Simulation summary

formula, space group, case, theory, remark, result, experimental value
Rb2PdC2, P-3m1, -, DFT (PBE), -, calculated band gap 1.54 eV, "optical gap = 2.77 eV (at the absorption edge's inflection point, at an unstated temperature, by diffuse reflectance, on a powder)"
Al3 Cu1 Ni2, P4mm, -, MACE-MPA-0 (machine-learned potential), -, lowest ω_opt(Γ) (< 0 if imaginary) 126.9 1/cm, -
Ni6In2BiSb, Pmm2, -, PET-OMat-S (machine-learned potential), without LO-TO splitting, ω_max(Γ) 282 1/cm, -
Fe3 Li3 O8 Pd1, R-3m, +1.6% (0001) biaxial strain, DFT (LDA), -, net spin moment 0.92 μB per atom, -
chromium arsenide, P6_3/mmc, -, SCAN, -, net spin moment 1.49 μB per atom, "CrAs (zincblende, F-43m): saturation moment per atom = 1.5 μB (film, 300 K, epitaxial on GaAs(001), field in plane, SQUID magnetometry)"
hcp Ir, P63/mmc, "+2% biaxial strain in the (0001) plane, other dimensions held", LAK, -, electronic DOS in a window of about ±0.2 eV centered on the Fermi energy 1.307 states/eV per atom; elastic strain energy 24.46 meV atom⁻¹; average in-plane stress (σxx + σyy)/2 (tensile > 0) 12.93 GPa, -
VNbC2, P-6m2, -4.5% biaxial strain in the (0001) plane, AM05, -, electronic DOS in a window of about ±0.2 eV centered on the Fermi energy 0.893 states/eV per atom; Fermi velocity averaged over the Fermi surface 2.859 10⁵ m/s; largest atomic spin magnetic moment 0.000 Bohr magnetons, -
Al2 Co2 Cu3, R3m, -, EAM (force field), -, isotropic shear modulus μ (Hill approximation) 30.29 GPa; Young's modulus E in the Hill approximation 81.15 GPa; elastic modulus C11 131.6 GPa; elastic modulus C12 60.94 GPa; elastic modulus C13 49.99 GPa; elastic modulus C33 177.2 GPa, -